At the r2SCAN meta-GGA level, ordered Ga0.5Al1.5PBi (R3m) shows a V/N of 25.9 A^3/atom.
According to HSEsol, ScZrN (P-6m2) (biaxial ε∥ = +0.75%, (11-20) plane) has a V/N of 15.6 A^3/atom.
According to r2SCAN meta-GGA, MgAgAsO4 (Cmcm) has a minimum optical phonon frequency ω_min at the Γ point (imaginary modes negative) of 53.48 cm⁻¹.
According to DFT (PBEsol), Ba6S5Te (C2/m) has a B0 of 43 GPa.
At the vdW-DF-cx level, TiW2MoS2Se6 (Pmm2) shows an electronic DOS in a window of about ±0.4 eV centered on the Fermi energy of 0.358 states/eV per atom.
At the SevenNet-0 (machine-learned potential) level, MgCdZn2Se4 (P-42m) shows a formation energy per atom of -0.82 eV per atom.
According to r2SCAN meta-GGA, Ni2SiO4 (Fd-3m) (-0.8% biaxial strain in the (110) plane) has a V/N of 9.2 A^3/atom. Measurements on unstrained Ni2SiO4 (Fd-3m) find a volume of 9.30 Å³/atom (293 K, diffraction).
At the rVV10 level, gallium dibromide (C2/m) (remark: doubtful: it relaxed to a cell whose proportions differ from the given one's by over 8%; without LO-TO splitting) shows a highest phonon wavenumber at q = 0 (without LO–TO splitting) of 294 cm⁻¹.
At the DFT (PBEsol) level, In2AlAs2Sb (Cm) (remark: without LO-TO splitting) shows a highest phonon wavenumber at q = 0 (without LO–TO splitting) of 337 cm⁻¹.
According to DFT (PBEsol), Sc5Co4Ni (P4/mmm) has an electronic DOS in a window of about ±0.2 eV centered on the Fermi energy of 0.576 states/eV per atom, a degree of spin polarisation around EF of 6.00 % and a largest local magnetic moment (spin contribution) of 0.168 Bohr magnetons.
According to SG4, ZrIn3 (Fmmm) has an electronic DOS in a window of about ±0.4 eV centered on the Fermi energy of 0.387 states/eV per atom.
At the DFT (PBEsol) level, Ti3Al5 (Fmm2) (remark: without LO-TO splitting) shows a highest phonon wavenumber at q = 0 (without LO–TO splitting) of 318 cm⁻¹.
According to DFT (PBEsol), RbKAuBi (Ama2) has a formation energy per atom of -0.38 eV per atom.
At the HSE06 hybrid DFT level, ordered In0.5Ga0.5Y2N3 (Cm) shows a calculated lowest direct bandgap of 2.061 eV.
According to r2SCAN meta-GGA, V2MoO8 (Cmm2) has a calculated Eg of 1.27 eV.
According to HSE06 hybrid DFT, AgIn2 (P63/mmc) has a V/N of 22.7 A^3/atom. When AgIn2 (I4/mcm) is measured, the volume is 22.17 Å³/atom (diffraction).
According to DFT (PBEsol), RbCdPBr3Cl3 (P1) (remark: doubtful) has an effective mass of electrons of 1.80 m_0.
According to HSE06+D3, Sr2SCl2 (R-3m) has a volumetric mass density of 3.053 g cm⁻³, an average nearest-neighbor distance of 2.910 Å, an a of 4.332 Å, a lattice parameter c of 27.94 Å and a mean bond length between the Cl site and its 3 nearest neighbours of 2.878 Å.
According to r2SCAN+SOC, SrMgPt2Si2 (P-3m1) has a formation energy per atom of -0.89 eV per atom.
At the r2SCAN+rVV10 level, BaGaInS4 (P4/nbm) shows a formation energy per atom of -1.38 eV per atom.
At the PET-MAD-S 1.6 (machine-learned potential) level, NbAu2 (Immm) shows a formation energy per atom of -0.17 eV per atom.
At the SevenNet-l3i5 (machine-learned potential) level, TiGeO4 (I-4m2) (-1.2% biaxial strain in the (110) plane) shows a strain-induced change in total energy of 2.344 meV atom⁻¹ and an average of the two in-plane principal stresses (tension taken as positive) of -2.784 GPa.
At the WC level, LiCuInAlSe4 (I-4) shows a calculated Eg of 0.97 eV.
At the SevenNet-0 (machine-learned potential) level, Sc2TiAlO (P4/mmm) (remark: doubtful: it relaxed to a cell whose proportions differ from the given one's by over 8%) shows a B0 of 95 GPa.
At the HISS level, Hf2Ti2O (P-3m1) shows a calculated Eg of 0.00 eV.
According to DFT (PBEsol), Au2CuSn (Pm) (remark: doubtful) has a mean Fermi velocity ⟨vF⟩ of 8.510 10⁵ m/s.
At the r2SCAN meta-GGA level, TiSi2C3 (P3m1) (-1% [0001] uniaxial strain) shows a mean strain normal to the load axis of 0.174 %.
At the MS-B86bl level, BaSrAg2Zn2 (P-3m1) shows a formation energy per atom of -0.25 eV per atom.
At the SOGGA level, Pd2Te (P63/mmc) shows a calculated Eg of 0.00 eV.
According to DFT (PBEsol), Mg2Hg2RhNi (C2) has a V/N of 19.1 A^3/atom.
At the DFT (PBEsol) level, ScCo2Sn (Fm-3m) (under 10 GPa pressure) shows an electronic DOS in a window of about ±0.2 eV centered on the Fermi energy of 0.384 states/eV per atom, a mean Fermi velocity ⟨vF⟩ of 3.952 10⁵ m/s, a degree of spin polarisation around EF of 71.20 % and a largest local magnetic moment (spin contribution) of 0.599 Bohr magnetons. Experimentally, ScCo2Sn (Fm-3m) at ambient pressure has an ordered moment of 0.55 μB (for Co, magnetization at 5 K).
At the BEEF-vdW level, ordered Mg0.25Hg0.75S0.5Se0.5 (R-3m) shows an electronic DOS in a window of about ±0.2 eV centered on the Fermi energy of 0.413 states/eV per atom.